Calculations on ordered Hf$_{0.5}$Zr$_{0.5}$O$_2$ [P$\bar{4}$m2, No. 115] (+3% [001] uniaxial strain) with DFT-PBE yield a direction-averaged optical dielectric constant of 5.186, a directionally averaged long-wavelength refractive index of 2.277 and a Δn (n$_e$ − n$_o$) of -0.138.
With DFT-PBE, we obtain for InGaScAlSe$_6$ [Cm, No. 8] a computed E$_g$ (direct) of 0.637 eV.
Calculations on L10 CoNi [P4/mmm, No. 123] (15 GPa) with DFT (r2SCAN) (remark: without LO-TO splitting) yield a maximum zone-center phonon frequency (no LO-TO splitting) of 313 1/cm.
With MACE-MPA-0 (machine-learned potential), we obtain for Ge$_2$N$_2$O [Cmc2$_1$, No. 36] an E$_{form}$ of -0.6 eV per atom.
With PET-OMAD-S (machine-learned potential), we obtain for BaMgSi [P4/nmm, No. 129] an elastic stiffness c44 of 17.28 GPa, a Poisson's ratio ν$_H$ in the Hill approximation of 0.214, an aggregate compressional wave velocity V$_P$ of 4.076 km/s, a speed of sound (shear waves, polycrystal) of 2.459 km/s and a θ$_D$^el of 268.7 K.
Calculations on Ge5Si7 [Cm] with MACE-MPA-0 (machine-learned potential) yield an incompressibility of 79 GPa.
With rev-vdW-DF2, we obtain for AlB$_3$N$_3$P [P$\bar{6}$m2, No. 187] an orientationally averaged effective hole mass (harmonic average) of 0.535 m₀.
With DFT (r2SCAN), we obtain for Mo₂WHfN₄ [No. 156] a density of states within about 0.2 eV of the Fermi energy of 0.347 states/eV per atom.
With DFT (LDA), we obtain for CdZnO2 [P-4m2] (+2.4% biaxial strain in the (001) plane, other dimensions held) (remark: without LO-TO splitting) a maximum zone-center phonon frequency (no LO-TO splitting) of 488 1/cm.
Calculations on MnCoCuF₆ [No. 163] with PBE+U yield a magnetization M of 0.1 μ_B/atom.
Calculations on Re₂SSe₃ [P3m1, No. 156] with PBE+D3(BJ) yield an E$_{form}$ of -0.2 eV per atom.
With LAK, we obtain for LiFePO4 [Fdd2] (spins ferromagnetic) (remark: doubtful: it includes the strain energy of another functional's geometry) an E$_{form}$ of -2.3 eV per atom. Experiment gives LiFePO4 (triphylite, Pnma) a formation enthalpy of -1616 kJ/mol, or -2.393 eV/atom (298 K).
Calculations on InSc$_2$AlO$_6$ [R3, No. 146] (+0.5% (0001) biaxial strain) with DFT-PBEsol (remark: doubtful: it includes the strain energy of another functional's geometry) yield an E(ε) − E(0) of -1.798 meV per atom.
With DFT-PBEsol, we obtain for Al$_5$C$_3$N [P6$_3$/mmc, No. 194] (+1% [0001] uniaxial strain) a strain averaged over the two transverse directions of -0.164 %.
With DFT (r2SCAN), we obtain for HfSiC$_2$ [P6$_3$mc, No. 186] a m$_e$* of 0.35 m₀.
With DFT (r2SCAN), we obtain for CsCl-type AlRu (-3% [111] uniaxial strain) a V/N of 13 Å³/atom. Experimentally, unstrained AlRu (Pm-3m) has a volume of 13.39 Å³/atom (diffraction).
With DFT-PBEsol, we obtain for In$_3$GaPAs$_3$ [Pmm2, No. 25] (-3% (001) biaxial strain) a V/N of 25 Å³/atom.
With r²SCAN+rVV10, we obtain for Cu$_3$In [P$\bar{3}$m1, No. 164] (6 GPa) an average Fermi velocity of 8.860 10⁵ m/s.
With PBE+U, we obtain for Ti$_4$TeO$_3$ [P$\bar{6}$m2, No. 187] a density of states within about 0.2 eV of the Fermi energy of 0.988 states/eV per atom.
Calculations on wurtzite ZnSe [P63mc] (+1.5% biaxial strain in the (0001) plane, other dimensions held) with MS2 yield a computed E$_g$ (direct) of 1.650 eV. In experiments on unstrained ZnSe (wurtzite, P63mc), the band gap is 2.8 eV (0 K, direct).
With DFT (r2SCAN), we obtain for RuAg [P4/mmm, No. 123] (remark: doubtful) an E$_{form}$ of 0.6 eV per atom.
With DFT (r2SCAN), we obtain for WSi3O8 [C2] (remark: doubtful: a missing or small moment may come from starting with too little spin, or none) a m$_e$* of 3.44 m₀.
With DFT (r2SCAN), we obtain for InGa2YN4 [P3m1] a computed E$_g$ (direct) of 1.136 eV.
With DFT-PBE, we obtain for CoNi$_3$GeSi$_3$ [Pm, No. 6] (-1% (001) biaxial strain) (remark: doubtful: the average over energy may be far from the value at the Fermi level itself, and can even change the other way) a density of states within about 0.2 eV of the Fermi energy of 0.285 states/eV per atom.